DFT results

compound, space group, system, observed, functional, remark, result
ScCuSe₂, P2/m, "bromine atom occupying a selenium lattice site (next to 2 Cu and 3 Sc), 6.25% Br-doped", -, HSE06 hybrid DFT, -, computed largest gap near EF 1.144 eV; computed E_LUMO − E_HOMO 0.000 eV
Li₂ZnGeSe₄, Pc, "antimony atom occupying a selenium lattice site (site 3 of 4), 1 out of 16", "undoped Li2ZnGeSe4 (monoclinic, Pc): band gap = 1.86 eV", HSE06 hybrid DFT, -, computed largest gap near EF 1.270 eV; computed E_LUMO − E_HOMO 1.270 eV; net μ_spin per cell 1 μ_B; highest spin moment of any atom 0.345 μ_B
4H-silicon carbide, -, "sodium atom occupying a silicon lattice site (site 2 of 2), 1 out of 16", "undoped SiC (4H, P63mc): band gap = 3.26 eV (indirect)", HSE06 hybrid DFT, doubtful, computed largest gap near EF 0.965 eV; net μ_spin per cell 0.500 μ_B; highest spin moment of any atom 0.127 μ_B
beta-NaFeO2-type magnesium silicon nitride, -, "cobalt atom occupying a magnesium lattice site, 1 out of 8", "undoped MgSiN2 (wurtzite-type superstructure, orthorhombic, Pna21): band gap = 5.6 eV (powder, X-ray absorption and emission spectroscopy)", DD-PBE0, -, computed largest gap near EF 5.015 eV; computed E_LUMO − E_HOMO 5.015 eV; net μ_spin per cell 3 μ_B; highest spin moment of any atom 2.556 μ_B
Li₅HF₄, R3̄m, -, -, HSE06 hybrid DFT, -, computed largest gap near EF 6.495 eV; computed E_LUMO − E_HOMO 6.495 eV
ordered W₀.₅Mo₀.₅O₃, Pm, -, -, PBE0@PBE, -, computed largest gap near EF 3.804 eV; computed E_LUMO − E_HOMO 3.804 eV
chalcopyrite zinc silicon arsenide, I4̄2d, -, band gap = 1.74 eV, WC, -, computed largest gap near EF 1.147 eV; computed E_LUMO − E_HOMO 1.147 eV
Ga₂Al₄P₃As₃, P3m1, "magnesium atom occupying an aluminum lattice site (site 4 of 4), 1 out of 16", -, DFT (PBEsol), -, computed largest gap near EF 1.131 eV; computed E_LUMO − E_HOMO 0.000 eV
AgZn₂AlSe₄, I4̄2m, "arsenic atom occupying a selenium lattice site, 1 out of 16", -, r²SCAN+D3(BJ)-ATM, -, computed largest gap near EF 1.383 eV; computed E_LUMO − E_HOMO 0.000 eV
antiperovskite Ca3SnO, Pm-3m, "P substituting for Sn, 1 in 8", -, HSE06 hybrid DFT, -, computed largest gap near EF 0.217 eV; highest spin moment of any atom 0.015 μ_B
CaTiO3, Imma, "neutral Ti vacancy, 40-atom cell", undoped CaTiO3 (Pnma): band gap = 3.62 eV, HSE06 hybrid DFT, -, computed largest gap near EF 1.803 eV; computed E_LUMO − E_HOMO 0.000 eV; net μ_spin per cell 4 μ_B; highest spin moment of any atom 0.774 μ_B
Ag₂Ga₂Se₃Po, C2, "arsenic atom occupying a selenium lattice site (site 1 of 2), 1 out of 12", -, DD-RSH-CAM, doubtful, computed largest gap near EF 0.454 eV; net μ_spin per cell 1 μ_B
NaAgF₂, P6₃/mmc, -, -, HSE06 hybrid DFT, -, computed largest gap near EF 3.462 eV; computed E_LUMO − E_HOMO 3.462 eV
Ba3Ga3Si2TaO14, P321, "Ge substituting for Ga, 1 in 6", -, TM, -, computed largest gap near EF 2.604 eV; computed E_LUMO − E_HOMO 0.387 eV
zircon-type gadolinium vanadate, -, "silicon atom occupying an oxygen lattice site, 1 out of 24", -, r2SCAN meta-GGA, -, computed largest gap near EF 1.791 eV; computed E_LUMO − E_HOMO 0.192 eV
CdHg5Se2Te4, Cm, "neutral Se interstitial, 36-atom cell", -, HSE06 hybrid DFT, -, computed largest gap near EF 0.339 eV; computed E_LUMO − E_HOMO 0.339 eV
MgZn₆O₇, R3m, "neutral vacant zinc site (site 1 of 6), 42-site supercell", -, PBEsol+D3, "doubtful: the moment doesn't fit the electron count, so bands are partly filled on this k-mesh", computed largest gap near EF 0.875 eV; computed E_LUMO − E_HOMO 0.000 eV
LiLuC2O6, R-3, "Ba substituting for Lu, 1 in 4", -, TASK, -, computed largest gap near EF 6.261 eV; computed E_LUMO − E_HOMO 0.000 eV
BeGePAs, I212121, -, -, r2SCAN meta-GGA, -, computed largest gap near EF 0.969 eV; computed E_LUMO − E_HOMO 0.969 eV
BaScAuS3, Cmcm, "neutral S interstitial, 36-atom cell", -, GW (G0W0 from r²SCAN), -, computed largest gap near EF 2.335 eV; computed E_LUMO − E_HOMO 2.335 eV
MgZnSiO4, C2/m, "Ge substituting for Si, 1 in 4", -, r²SCAN+D3(BJ), -, computed largest gap near EF 3.729 eV; computed E_LUMO − E_HOMO 3.729 eV
vanadium oxyphosphate, -, "neutral vacant vanadium site in a sheet, 28-site supercell", -, DFT (PBEsol), doubtful, computed largest gap near EF 1.221 eV
SrH₄N₂, Fddd, "scandium atom occupying a strontium lattice site, 1 out of 4", -, MS0, -, computed largest gap near EF 3.032 eV; computed E_LUMO − E_HOMO 0.000 eV
CdSiN₂, Pna2₁, "oxygen atom occupying a nitrogen lattice site (site 2 of 2), 1 out of 16", -, DFT (PBEsol), -, computed largest gap near EF 1.354 eV; computed E_LUMO − E_HOMO 0.000 eV
ScIn2N3, P-3m1, -, -, r²SCAN0, -, computed largest gap near EF 3.289 eV; computed E_LUMO − E_HOMO 3.289 eV
α-germanium(IV) nitride, -, -, -, HSE06 hybrid DFT, -, computed largest gap near EF 3.828 eV; computed E_LUMO − E_HOMO 3.828 eV
aluminum nitride, -, "niobium atom occupying an aluminum lattice site, 1 out of 24", "undoped AlN (wurtzite, P63mc): band gap = 6.2 eV (298 K)", r²SCAN50, doubtful, computed largest gap near EF 5.464 eV
Ga₃AlP₂Sb₂, Pmm2, "neutral gallium on the aluminum site, 32-site supercell", -, DD-r²SCANH+SOC, -, computed largest gap near EF 0.805 eV; computed E_LUMO − E_HOMO 0.805 eV
ordered Ge₀.₁₈₇₅Si₀.₈₁₂₅, P1, -, -, r2SCAN meta-GGA, -, computed largest gap near EF 0.631 eV; computed E_LUMO − E_HOMO 0.631 eV
K₂AuSb, Cmcm, "germanium atom occupying an antimony lattice site, 1 out of 8", -, GW (G0W0 from r²SCAN), doubtful, computed largest gap near EF 0.812 eV
CuI₂O₆, P2₁/m, "neutral vacant oxygen site (site 3 of 4), 36-site supercell", -, r²SCAN+D3(BJ), -, computed largest gap near EF 0.852 eV; computed E_LUMO − E_HOMO 0.523 eV
β-zinc diphosphide, -, "palladium atom occupying a phosphorus lattice site (site 4 of 4), 3.12% Pd-doped", "undoped ZnP2 (black modification (type 2), P21/c): band gap = 1.6 eV (single crystal, 2 K, from D exciton series, E perpendicular to c)", DFT-LDA, -, computed largest gap near EF 0.274 eV; computed E_LUMO − E_HOMO 0.000 eV